With r²SCAN, we obtain for Ni2Zn (Immm) a volume of 11.2 A^3/atom. Calculations on C10H16N2O8Pd (P1) with rev-vdW-DF2 yield a calculated bandgap of 2.42 eV. With WC, we obtain for Sr$_{2}$CdH$_{6}$ (I4/mmm, tetragonal) a lowest Γ-point phonon frequency excluding acoustic modes (imaginary reported as negative) of 40.08 cm⁻¹. With r²SCAN, we obtain for PdCu$_{4}$Sn (F-43m, cubic) a volume of 13.7 A^3/atom. Calculations on C$_{5}$FeO$_{5}$ (C2/c, monoclinic) (at 4 GPa) with HSE06+D3 yield a unit-cell parameter a of 10.99 angstrom, a lattice parameter b of 6.317 angstrom, a unit-cell parameter c of 8.626 angstrom, a mass per unit volume of 2.296 g/cm3, a mean nearest-neighbour distance of 1.199 angstrom and a minimum distance from Fe to its nearest neighbors of 1.764 angstrom. When C5FeO5 (C2/c) is measured, a = 11.71, b = 6.8, c = 9.28 Å (X-ray diffraction, on the paper's own axes). Calculations on ordered ZnS$_{0.5}$Se$_{0.5}$ (I4$_{1}$/amd, tetragonal) with r²SCAN yield a volume of 17.5 A^3/atom. With HSE06, we obtain for CuAg$_{3}$Cd$_{2}$Ge$_{2}$S$_{4}$Se$_{4}$ (C2, monoclinic) a calculated bandgap of 1.18 eV. Calculations on ordered CaS$_{0.8}$Se$_{0.2}$ (C2/m, monoclinic) with LDA yield a calculated bandgap of 2.11 eV.